{"compound": "In3GaP2Sb2", "space_group": "Cm, no. 8", "method": "SG4", "Debye temperature derived from elastic moduli [K]": 241.4}
{"compound": "HfIrSi2", "space_group": "Pmn21, no. 31", "method": "DFT (r2SCAN)", "electron-phonon coupling constant λ": 0.815, "mean free path l_e of conduction electrons at 300 K [nm]": 2.508}
{"compound": "GaAlSb2", "space_group": "C2/m, no. 12", "method": "PET-OMat-S+D3(BJ) (machine-learned potential)", "E_f [eV/atom]": 0.03}
{"compound": "Fe3PtPd2", "space_group": "Cmmm", "method": "DFT (r2SCAN)", "lowest zone-centre optic mode frequency (negative when imaginary) [1/cm]": 95.49}
{"compound": "TaW2VP4", "space_group": "P-6m2, no. 187", "method": "mBEEF", "calculated energy band gap [eV]": 0.00}
{"compound": "AlB2P2Sb", "space_group": "P3m1, no. 156", "system": "on the lattice of GaB2P2Sb", "method": "DFT (r2SCAN)", "lowest zone-centre optic mode frequency (negative when imaginary) [1/cm]": 100.8}
{"compound": "Sc3Sb2S", "space_group": "Immm, no. 71", "system": "on the lattice of Sc3As2S", "method": "DFT (r2SCAN)", "remark": "without LO-TO splitting", "highest optical phonon frequency at Γ [1/cm]": 352}
{"compound": "Ni2Sn3", "space_group": "P-3m1, no. 164", "method": "MACE-MPA-0 (machine-learned potential)", "c44 [GPa]": 5.11, "Hill-averaged Poisson ratio": 0.443, "polycrystalline longitudinal sound velocity [km s⁻¹]": 3.405, "aggregate shear-wave velocity V_S [km s⁻¹]": 1.094, "Debye temperature derived from elastic moduli [K]": 138.0}
{"compound": "Lu2N", "space_group": "P-3m1, no. 164", "method": "DFT (r2SCAN)", "electrical resistivity at 300 K [μΩ cm]": 45.1}
{"compound": "ZrRuSi", "space_group": "Pnma, no. 62", "method": "DFT (LDA)", "atomic volume [Å3/atom]": 15.5, "experimental value": "ZrRuSi (P-62m): volume = 15.78 Å³/atom (diffraction)"}
{"compound": "Mn4Pd4Ge", "space_group": "I4/mmm", "system": "on the lattice of Ag4Pd4Ge", "method": "WC", "calculated energy band gap [eV]": 0.00}
{"compound": "Sc2NbVO7", "space_group": "Cm, no. 8", "method": "DFT (LDA)", "calculated energy band gap [eV]": 0.34}
{"compound": "zirconium orthogermanate", "space_group": "I41/a, no. 88", "system": "+3% biaxial strain in the (001) plane", "method": "DFT (r2SCAN)", "atomic volume [Å3/atom]": 10.8, "experimental value": "unstrained ZrGeO4 (I41/a): volume = 10.41 Å³/atom (diffraction)"}
{"compound": "MgCd2ZnO4", "space_group": "Cm, no. 8", "method": "DFT (r2SCAN)", "lattice parameter a [Å]": 11.22, "b-axis length [Å]": 3.364, "lattice constant c [Å]": 5.948, "volumetric mass density [g/cm3]": 5.680, "average nearest-neighbor distance [Å]": 2.023, "cell angle beta (conventional cell) [degrees]": 99.75}
{"compound": "Heusler TiCu2Al", "method": "PBEsol+SOC", "N(E) within ~0.2 eV of E_F [states/eV per atom]": 0.425, "mean Fermi speed [10⁵ m/s]": 4.933}
{"compound": "Mg2Pd3Zn", "space_group": "P4/mmm, no. 123", "method": "DFT-PBEsol", "E_f [eV/atom]": -0.66}
{"compound": "TaNbN2", "space_group": "P-6, no. 174", "method": "PET-OMat-S (machine-learned potential)", "atomic volume [Å3/atom]": 11.6}
{"compound": "LiAuTe", "space_group": "F-43m, no. 216", "method": "DFT-PBEsol", "K_0 [GPa]": 63}
{"compound": "Hf2Mn3Ga", "space_group": "R-3m, no. 166", "system": "+1% biaxial strain in the (0001) plane, other dimensions held", "method": "DFT (r2SCAN)", "average nearest-neighbor distance [Å]": 2.612, "shortest Hf nearest-neighbour distance [Å]": 2.879, "longest Hf bond length in the first coordination shell [Å]": 3.082}
{"compound": "CdMn4Se4Te", "space_group": "Cm, no. 8", "system": "on the lattice of CdZn4Se4Te", "method": "DFT (r2SCAN)", "highest spin moment of any atom [Bohr magnetons]": 4.415}
{"compound": "In4AuSb5", "space_group": "I-4, no. 82", "system": "on the lattice of In4GaSb5", "method": "hybrid DFT (HSE06)", "N(E) within ~0.2 eV of E_F [states/eV per atom]": 0.423}
{"compound": "Ba2TlVO6", "space_group": "I4/m", "system": "on the lattice of Ba2TlNbO6", "method": "DFT-PBEsol", "average nearest-neighbor distance [Å]": 2.129, "mean distance d_avg of the 6 nearest atoms from the V site [Å]": 1.908}
{"compound": "CoCuPt8", "space_group": "Cmmm, no. 65", "method": "DFT-PBEsol", "E_f [eV/atom]": -0.02}
{"compound": "CdMg3O4", "space_group": "R-3m, no. 166", "method": "hybrid DFT (HSE06)", "atomic volume [Å3/atom]": 10.2}